DFT results

r2SCAN+rVV10, harmonic run on wakefieldite (VYO4) finished: lowest optical phonon at Γ (negative if imaginary) by r2SCAN = 82 cm⁻¹, highest phonon at Γ without the LO shift by r2SCAN = 921 cm⁻¹, lowest phonon among the waves that double the cell (negative if imaginary) by r2SCAN = 59 cm⁻¹, most imaginary phonon (negative, or 0 if there is none) by r2SCAN = 0 cm⁻¹, top of the phonon spectrum by r2SCAN = 976 cm⁻¹, mean phonon frequency by r2SCAN = 393 cm⁻¹; vs experimental value: highest zone-centre phonon 891.1 cm⁻¹ (Raman)
r2SCAN, harmonic run on V2AgKF12 (#148) finished: lowest optical phonon at Γ (negative if imaginary) by r2SCAN = 21 cm⁻¹, highest phonon at Γ without the LO shift by r2SCAN = 670 cm⁻¹, lowest phonon among the waves that double the cell (negative if imaginary) by r2SCAN = -22 cm⁻¹, most imaginary phonon (negative, or 0 if there is none) by r2SCAN = -22 cm⁻¹, top of the phonon spectrum by r2SCAN = 750 cm⁻¹